PET-MAD-S 1.6 (machine-learned potential) gives Cd3SeTe2 in I-4m2 a volume of 33.0 Å³ per atom.

HSEsol gives PdTe in Fm-3m a volume of 20.6 Å³ per atom. In the lab, PdTe (P63/mmc) shows a volume of 21.17 Å³/atom (diffraction).

r2SCAN+rVV10 gives TiSn2PtTe8 in Cm a volume of 29.3 Å³ per atom.

HSE06 gives CaNb2S6 in C2/m (uniaxial [100] strain of -1%) a longest distance from Nb to its first shell of neighbours of 2.779 Å and a mean transverse strain of 0.380 %.

PBEsol gives Ga6AsBi5 in R3 a calculated band gap of 0.00 eV.

HISS gives NiTlTe in C2/m (same cell size and shape as NiTlSe) a calculated band gap of 0.00 eV.

r2SCAN+rVV10 gives Ir2Ni in P-3m1 ((11-20) plane strained biaxially by +1.5%, remaining dimensions unchanged) a density of states within about 0.2 eV of the Fermi level of 1.221 states/eV per atom, a mean Fermi velocity of 4.136 10⁵ m/s, an energy relative to the unstrained cell of 13.90 meV/atom and a mean in-plane stress, positive in tension of 10.97 GPa.

HSE06 gives ordered Hf3Sn0.5Si0.5 in Pm-3 a bulk modulus of 118 GPa.

LDA gives BiVCl6 in R-3 a density of states within about 0.2 eV of the Fermi level of 0.733 states/eV per atom, a spin polarisation near the Fermi level of 100 % and a largest spin moment on one atom of 1.745 μB.

vdW-DF-C09 gives TaMnNi5Rh in Pmmm (+1.6% uniaxial strain along [010]) a calculated band gap of 0.00 eV.

SCAN predicts that AuGa3As2Se2 in P-4m2 (remark: doubtful: it includes the strain energy of another functional's geometry) has a formation energy of -0.33 eV per atom.

BLYP predicts that Rh3GaC in Pm-3m has a volume of 14.1 Å³ per atom.

HSE06 predicts that NbRuMo6 in P4/mmm has a density of states within about 0.2 eV of the Fermi level of 0.606 states/eV per atom.

rMS-RPBEl gives Ti2Ag3 in I4/mmm a net magnetic moment of 0.44 μB per atom.

PET-MAD-S 1.6 (machine-learned potential) gives Ge3Si3C2 in Pm (+1% biaxial strain in the (001) plane) a volume of 16.4 Å³ per atom.

r2SCAN gives BaCu2Se4 in I41/a a formation energy of -0.70 eV per atom.

PET-MAD-S 1.6 (machine-learned potential) predicts that BaTaP2 in R-3m has a bulk modulus of 91 GPa.

SCAN gives hexagonal InN ((0001) plane strained biaxially by +2.25%, remaining dimensions unchanged) an energy relative to the unstrained cell of 13.02 meV/atom and a mean in-plane stress, positive in tension of 6.472 GPa.

MVS predicts that ordered CoGa0.75Al0.25 in R-3m has a density of states within about 0.2 eV of the Fermi level of 0.605 states/eV per atom.

MS1 predicts that Cd2Mg5S4Se3 in R3m (remark: doubtful: it includes the strain energy of another functional's geometry) has a formation energy of -1.22 eV per atom.

HSE06+BSE predicts that YLuAl2O6 in P-3m1 (same cell size and shape as YLuSc2O6) has a refractive index at 589 nm with excitons of 1.965.

PBEsol gives Cu2PbTe3 in Imm2 a formation energy of -0.04 eV per atom.

HSE06+D3(BJ) predicts that NS2 in P42nm has a calculated band gap of 2.15 eV.

HSE06 predicts that KAgHgS2 in C2/m (+1.5% biaxial strain in the (010) plane) has a volume of 28.7 Å³ per atom.